First-principles data

Q: What does PBE give for ordered Hg₀.₈Zn₀.₂S (I4̄m2)?
A: The V/N is 25.5 Å^3/atom.

Q: What does PET-OMat-S (machine-learned potential) give for Al₄GaInN₆ (P3m1)?
A: The V/N is 11.7 Å^3/atom.

Q: What does PBEsol give for CaIn₂ (P6₃/mmc)?
A: The V/N is 26.2 Å^3/atom.

Task: estimate the PBE result for CCrNNb (P3m1) (+3% equibiaxial strain in (112̄0)).
Answer: V/N 10.2 Å^3/atom

Task: estimate the PBEsol result for ordered Sc₀.₅Ga₀.₅BN₂ (Amm2) (under uniaxial strain of +0.5% in the [010] direction).
Answer: V/N 9.0 Å^3/atom

Task: estimate the PET-OMat-S (machine-learned potential) result for VN (P63/mmc) (+0.5% biaxial strain in the (0001) plane).
Answer: V/N 8.7 Å^3/atom
Measurements on unstrained VN (Fm-3m) find a volume of 8.82 Å³/atom (293 K, diffraction).

Q: What does PBE+D3(BJ) give for O₂SnZn (P4mm) (under 2 GPa pressure)?
A: The V/N is 15.6 Å^3/atom.

Q: What does PBEsol give for Ag₂Ba₂CSe (P6̄m2) (under 1 GPa pressure)?
A: The V/N is 23.9 Å^3/atom.

Task: estimate the PBEsol result for ordered CdSe₀.₂₅Te₀.₇₅ (R3m).
Answer: V/N 32.7 Å^3/atom

Q: What does PBE give for GeNi₃PdSi₃ (Pm) (under 8 GPa pressure)?
A: The V/N is 12.7 Å^3/atom.

Q: What does PBEsol+D3(BJ) give for Ca₂P₂Zn (I4/mmm)?
A: The V/N is 23.6 Å^3/atom.

Q: What does PET-OMat-S (machine-learned potential) give for GaO₃Sc (R3c)?
A: The V/N is 11.0 Å^3/atom.

Task: estimate the PBE+U result for FeMnNiO₄ (Imma).
Answer: V/N 10.8 Å^3/atom

Q: What does PBE give for beta′-AgZn?
A: The V/N is 16.0 Å^3/atom.
In experiments on AgZn (Pm-3m), the volume is 15.72 Å³/atom (diffraction).

Task: estimate the PBE result for W.
Answer: V/N 16.1 Å^3/atom
In the lab, it shows a volume of 15.85 Å³/atom (298 K, diffraction).

Task: estimate the PBE result for CoMgO₆Ti₂ (R3).
Answer: V/N 10.5 Å^3/atom